Mo2MnB2 (P4/mbm) / DFT-r2SCAN / largest atomic moment: 2.75 μB / magnetisation: 0.00 T / size of the spin polarisation at Fermi level: 0.0 % / lead of parallel spins over the best other order: -21 meV per magnetic atom
K2Np4O13 (I4/mmm) / DFT-r2SCAN / magnetic moment: 0.00 μB per atom
YbBrF (P4/nmm) / r2SCAN+D4 / density: 7.57 g/cm³ / energy above competing phases: -57 meV/atom
CuV2Se4 (Fd-3m) / DFT-PBE / density: 5.62 g/cm³ / cohesive energy: 4.10 eV/atom / states at Fermi level: 1.29 per eV per atom
MgNi2Pb (Fm-3m) / DFT-r2SCAN / magnetic moment: 0.00 μB per atom
NaEuS2 (R-3m) / DFT-r2SCAN (remark: the magnetic order is undecided) / magnetic moment: 1.50 μB per atom
CuBr (Pa-3) / r2SCAN+D4 / volume: 19.9 Å³ per atom; vs measured: CuBr (F-43m): volume 23.03 Å³/atom (diffraction)
KVBr3 (P63/mmc) / r2SCAN+rVV10 / volume: 28.4 Å³ per atom
defect chalcopyrite HgIn2Te4 (I-4) / r2SCAN+rVV10 / density: 6.35 g/cm³ / energy above competing phases: -23 meV/atom / cohesive energy: 2.67 eV/atom; vs measured: density 6.3 g/cm³ (defect chalcopyrite (uncertain))
CsKBa2F6 (P21/m) / DFT-r2SCAN / density: 4.34 g/cm³ / energy above competing phases: 38 meV/atom / cohesive energy: 4.72 eV/atom
MgCrSi2O6 (C2/c) / r2SCAN+U+rVV10 / magnetic moment: 0.00 μB per atom
Th3SiAs2 (P4/nmm) / DFT-r2SCAN / density: 8.83 g/cm³ / energy above competing phases: 17 meV/atom / cohesive energy: 6.03 eV/atom / states at Fermi level: 0.47 per eV per atom
Bi2SnTe4 (R-3m) / r2SCAN+rVV10 / magnetic moment: 0.00 μB per atom
TaVRu2 (Fm-3m) / DFT-r2SCAN / largest atomic moment: 1.57 μB / magnetisation: 0.00 T / size of the spin polarisation at Fermi level: 0.0 % / lead of parallel spins over the best other order: -122 meV per magnetic atom
Y4NiMn3O12 (P-1) / r2SCAN+U / magnetic moment: 0.65 μB per atom
LiCo3S8 (R-3) / DFT-r2SCAN / volume: 14.6 Å³ per atom
LiAlC (Pnma) / DFT-r2SCAN / density: 2.54 g/cm³ / energy above competing phases: -67 meV/atom / cohesive energy: 4.49 eV/atom
EuAg5 (P6/mmm) / DFT-r2SCAN / magnetic moment: 1.21 μB per atom
KNiCl3 (Pnma) / r2SCAN+U+rVV10 / largest altermagnetic splitting: 0.08 eV / mean altermagnetic splitting: 0.009 eV / lead of the best altermagnetic order over the best other: 16.1 meV per magnetic atom
Y2Pd2In (P4/mbm) / DFT-PBE / volume: 22.4 Å³ per atom
cotunnite-type EuCl2 / r2SCAN+U, with Eu²⁺ and U = 5 eV / position of the lowest empty 4f level by r2SCAN+U: 12.1 eV / position of the highest filled 4f level by r2SCAN+U: 1.7 eV
ordered Cs0.5Li0.5Cl (P-4m2) / r2SCAN+rVV10 / volume: 27.0 Å³ per atom
Cs2NaVO4 (P21/m) / r2SCAN+rVV10 / volume: 18.9 Å³ per atom; vs measured: volume 20.14 Å³/atom (diffraction)
Na2BiSbSe4 (P2/m) / r2SCAN+rVV10 / volume: 25.9 Å³ per atom